Computed values

At the PBE level, Mg2HfZrO6 (P4/mmm) shows a density of 5.010 g cm⁻³, a mean NN distance of 2.213 Å, an a of 4.095 Å, a c lattice constant of 8.191 Å and a mean distance d_avg of the 12 nearest atoms from the Mg site of 2.896 Å.
According to RPBE, NiZn (P4/mmm) (using the PdZn cell parameters) has a density of states within about 0.2 eV of the Fermi energy of 0.405 states/eV per atom, an average v_F of 6.243 10⁵ m/s, an isotropic shear modulus μ (Hill approximation) of 32.64 GPa, a highest spin moment of any atom of 0.000 μ_B, a S-wave velocity of the polycrystalline material of 2.170 km s⁻¹ and a Θ_D (elastic) of 292.4 K.
Experimentally, unstrained WO3 (P21/c) has an electron mass of 0.9 m_e (298 K, approximate value). At the PBEsol level, tetragonal WO3 (P4/nmm) (under biaxial strain of -1% in the (100) plane) (remark: doubtful) shows an effective mass of electrons of 0.24 m₀.
At the r2SCAN level, ordered GaP0.25Sb0.75 (Pmm2) shows a S-wave velocity of the polycrystalline material of 2.706 km s⁻¹ and a Θ_D (elastic) of 299.5 K.
According to PBEsol, SnZnSeTe (P3m1) (remark: doubtful: the gap is so narrow that the bands may be inverted) has an effective mass of electrons of 0.30 m₀.
According to PBEsol, SrLaGaO4 (I4mm) (under biaxial strain of +0.75% in the (110) plane) has a calculated E_g (direct) of 3.458 eV.
According to PBE, W2MoO9 (Cmmm) (+2.25% biaxial strain in (001), no Poisson relaxation) (remark: doubtful: the gap is so narrow that the bands may be inverted) has an effective mass of electrons of 0.24 m₀.
According to r2SCAN+rVV10, WO2Cl2 (Pmc2_1) (remark: doubtful) has an orientationally averaged effective hole mass (harmonic average) of 1.746 m₀.
At the PBEsol level, IrCu (P6_3/mmc) (remark: without LO-TO splitting) shows a highest phonon wavenumber at q = 0 (without LO–TO splitting) of 255 1/cm.
According to PBEsol0, SnF2 (P4_12_12) (under biaxial strain of -1% in the (110) plane) has a calculated bandgap energy of 4.86 eV.
According to PBE, InAlAsSb (P3m1) (remark: without LO-TO splitting) has a highest phonon wavenumber at q = 0 (without LO–TO splitting) of 290 1/cm.
Measurements on unstrained NiO (bunsenite, Fm-3m) find a density of 6.67 g/cm³. According to PBE, NiO (Fm-3m) (under biaxial strain of -1.2% in the (001) plane) (remark: not the ground state) has a density of 6.718 g cm⁻³, a mean NN distance of 2.077 Å, a minimum first-shell distance around Ni of 2.077 Å, a longest center-to-vertex distance in the Ni coordination polyhedron of 2.139 Å and a (001) out-of-plane strain of 1.790 %.
At the PBE level, GaVCGe (P3m1) shows an a of 3.268 Å, a c lattice constant of 6.925 Å, a density of 5.324 g cm⁻³ and a mean NN distance of 2.049 Å.
At the PBE level, a sheet of In3GaTe4 (-3% biaxial strain in its plane) (remark: doubtful) shows an elastic strain energy of 14.72 meV/atom.
At the PBEsol level, W3MoGeSi7 (Imm2) (+2.4% biaxial strain in the (001) plane) shows a calculated bandgap energy of 0.00 eV.
At the r2SCAN level, Li3Ni3TeO8 (R-3m) (-2.4% biaxial strain in the (0001) plane) shows a density of states within about 0.4 eV of the Fermi energy of 0.197 states/eV per atom, a spin polarization near the Fermi level of 95.09 % and a highest spin moment of any atom of 1.416 μ_B.
According to MACE-MPA-0 (machine-learned potential), face-centered cubic Hg (Fm-3m) has a relative energy vs. the P6/mmm polymorph of -4.61 meV/atom.
At the PBEsol level, In4PAsSb2 (R3m) (under +1.5% shear between [1-100] and [0001]) shows a mean NN distance of 2.669 Å, a minimum first-shell distance around P of 2.544 Å and a longest center-to-vertex distance in the P coordination polyhedron of 2.649 Å.
At the MACE-MPA-0 (machine-learned potential) level, Y2TaNbO8 (C2) (-2.25% biaxial strain in (100), no Poisson relaxation) shows an elastic strain energy of 14.14 meV/atom and a mean in-plane stress σ_∥ (positive = tensile) of -8.407 GPa.
According to PBEsol, TiWAl4 (Amm2) (uniaxial ε_[001] = +2%, ε_⊥ = 0) has a mean NN distance of 2.690 Å, a minimum first-shell distance around Ti of 2.723 Å and a longest center-to-vertex distance in the Ti coordination polyhedron of 2.939 Å.
Experiment gives SrMnO3 (Pm-3m) a highest zone-centre phonon of 508 cm⁻¹ (polycrystal, 95.8% dense, 80 K, Raman). According to PBE, SrMnO3 (P6_3/mmc) (remark: without LO-TO splitting) has a highest phonon wavenumber at q = 0 (without LO–TO splitting) of 667 1/cm.
According to PBE, TaWC2 (R-3m) (under uniaxial strain of +1.2% in the [0001] direction) has a mean ε_trans of -0.347 %.
At the LDA level, ScGe2SbTe5 (P3m1) (under biaxial strain of -1% in the (0001) plane) shows an average volume per atom of 27.3 A^3/atom.
At the PBE level, ZrTi3Si2Ge2 (Pmm2) shows an a of 3.748 Å, a unit-cell parameter b of 7.527 Å, a c lattice constant of 4.663 Å, a density of 5.506 g cm⁻³, a mean NN distance of 2.645 Å and a minimum first-shell distance around Zr of 2.740 Å.